According to r²SCAN+D3(BJ)-ATM, the point defect Nb_V (site 1 of 9) in triclinic V9Te8 (vanadium telluride) in P1 (1 of 18 replaced) (remark: doubtful: it includes the strain energy of another functional's geometry) has a substitution energy of -0.12 eV. According to vdW-DF, the neutral point defect N_i in rhombohedral Y8GaTe4S3 in R-3m (32 atoms per supercell) has a density of states within about 0.4 eV of the Fermi level of 0.387 states/eV per atom. At the DFT-r2SCAN level, a slab cut parallel to the (001) plane of intermetallic Ru2Co3 (~13 Å thick ({110} of the parent cubic lattice), outermost Ru replaced by Cu) shows a magnetic moment of 1.14 μB/atom. According to DFT-PBEsol, the point defect Fe_Ni (next to 3 Al, 1 Cu, 4 Hf and 3 Ni) in trigonal intermetallic Hf2Ni3CuAl2 in P3m1 (dopant: Fe, 8.33%) has a density of states within about 0.4 eV of the Fermi level of 0.584 states/eV per atom. According to MACE-MPA-0 (machine-learned potential), the neutral point defect V_Ta in rhombohedral ordered HfTa0.5Nb0.5C2 in R-3m (32-atom supercell, referenced to the pure elements) has a formation energy of 6.22 eV. According to r²SCAN+D4, the point defect P_O (site 4 of 4) in triclinic K6CuSi2O8 in P-1 (1 of 16 replaced) has a calculated gap between filled and empty levels of 0.891 eV. According to MACE-MPA-0 (machine-learned potential), the (010) surface of InAuAs2 in C2/m (5.5 Å film) has a surface energy of 0.50 J/m2. At the DFT-HSE06 level, the (110) surface of Ag2CdSiS2Se2 in Fmm2 (14.1 Å film) shows a calculated smallest direct gap of 1.540 eV. According to HSEsol, neutral antisite vanadium on the Ti sublattice (site 3 of 3) in monoclinic HfTi3VN5 (hafnium titanium vanadium nitride) in Cm (30 atoms per supercell) has a density of states within about 0.4 eV of the Fermi level of 0.263 states/eV per atom. According to AM05, orthorhombic intermetallic WPt2Cu in Cmmm has a density of states within about 0.4 eV of the Fermi level of 0.496 states/eV per atom. According to PBEsol+SOC, tetragonal intermetallic LaIrAl6 in P4/mmm has a density of states within about 0.4 eV of the Fermi level of 0.337 states/eV per atom. According to DFT-r2SCAN, LaRh4In6 in I-42m has a volume of 21.7 Å³/atom. According to DFT-r2SCAN, the (110) surface of Ni3Cu in P4/mmm (5.2 Å film) has a surface energy of 2.40 J/m2. At the DFT-r2SCAN level, the neutral point defect V_Se (site 1 of 3) in a sheet of InGa5Te3Se3 (36 atoms per supercell) (remark: doubtful) shows an ionization potential of 5.27 eV. According to SCAN, the neutral point defect V_Mo in a sheet of HfMo2O8 (hafnium molybdate) (33-atom supercell, referenced to the pure elements) (remark: doubtful: it includes the strain energy of another functional's geometry) has a formation energy of 12.83 eV. At the DFT-r2SCAN level, the neutral point defect Ag_Zn in tetragonal intermetallic Ag9Zn2Al in P4/mmm (24-atom supercell, referenced to the pure elements) shows a formation energy of 0.05 eV. At the r²SCAN+rVV10 level, a 2D slab of monoclinic ordered Sn0.5Ge0.5Bi2Te4 in P2/m (2-layer slab) shows a cleavage energy of 0.29 J/m2. According to DFT-PBEsol, tetragonal intermetallic HfVAu4 in P4/mmm has a density of states within about 0.2 eV of the Fermi level of 0.806 states/eV per atom, a spin polarisation near the Fermi level of 59.28 % and a largest spin moment on one atom of 1.754 μB. At the DFT-r2SCAN level, a (001)-oriented surface of tetragonal intermetallic MnNi2 in I41/amd (thickness t = 10.8 Å) (remark: doubtful) shows a spin polarisation near the Fermi level of -62.91 %. According to DFT (LDA), a (100)-oriented surface of monoclinic ordered Hf0.5Ti0.5N in C2/m (thickness t = 9.3 Å) (remark: doubtful: it includes the strain energy of another functional's geometry) has a surface energy of 3.24 J/m2. According to DD-RSH-CAM, Sn substituting for Mo (site 1 of 2) in beta′-MoO3 in P21/c (1 in 8) has a calculated widest gap near the Fermi level of 2.178 eV and a calculated gap between filled and empty levels of 0.000 eV. In the lab, undoped MoO3 (Pnma) shows a band gap of 2.8 eV (powder, diffuse reflectance). According to DFT-r2SCAN, Ti6MoCo5 in Immm (remark: doubtful) has a lowest optical phonon at the zone centre (negative if imaginary) of 149.8 cm⁻¹. At the DFT-r2SCAN level, a neutral Ca-on-Zn antisite in Ca3Cu2Zn2P4 in P-3m1 (44-atom cell) shows a mean outward shift of the defect site's first shell of neighbours of 0.159 Å and a largest shift of a host atom of 0.177 Å. At the BLYP level, the (11-20) surface of Pt2Zn4AlSi in P-6m2 (10.4 Å film) shows a density of states within about 0.2 eV of the Fermi level of 0.265 states/eV per atom. According to r²SCAN+SOC, the (110) surface of Pd2Au2Ag3 in C2/m (11.0 Å film) has a work function of 4.77 eV. At the DFT (LDA) level, a 2D slab of monoclinic ScTaO4 (scandium orthotantalate) in P2/m (1L) shows a calculated band gap of 3.58 eV. According to WC, trigonal KNaO (potassium sodium oxide) in P3m1 (remark: doubtful: it includes the strain energy of another functional's geometry) has an energy of mixing from Na2O and K2O in the P-3m1 structure of -3.119 meV/atom. According to r²SCAN+rVV10, monoclinic intermetallic Ru4Co5Ir3 in C2 (remark: doubtful: it includes the strain energy of another functional's geometry) has an energy of mixing from RuCo2 and RuIr2 in the Immm structure of -7.837 meV/atom. According to DFT-r2SCAN, the neutral point defect V_Ag in rhombohedral intermetallic Ca2Pd3Ag in R-3m (24 atoms per supercell) has a mean outward shift of the defect site's first shell of neighbours of -0.042 Å and a largest shift of a host atom of 0.044 Å. At the DFT-r2SCAN level, Hf8FeCoZn2 in I4/mmm shows a density of 12.45 g/cm³, a mean distance to the nearest neighbour of 2.822 Å, a lattice constant a of 4.521 Å, a lattice constant c of 21.84 Å, a mean distance from Fe to its 8 nearest neighbours of 2.751 Å and a mean distance from Co to its 8 nearest neighbours of 2.751 Å. According to DFT-PBEsol, a (001)-oriented surface of orthorhombic Mg2Si (dimagnesium silicide) in Pnma (thickness t = 4.0 Å) has a calculated band gap of 0.00 eV. Experiment gives bulk Mg2Si (Fm-3m) a band gap of 0.78 eV (optical indirect gap). At the DFT-HSE06 level, the (001) surface of Y3Ge2Si2 in C2/m (13.4 Å film) shows a work function of 2.92 eV.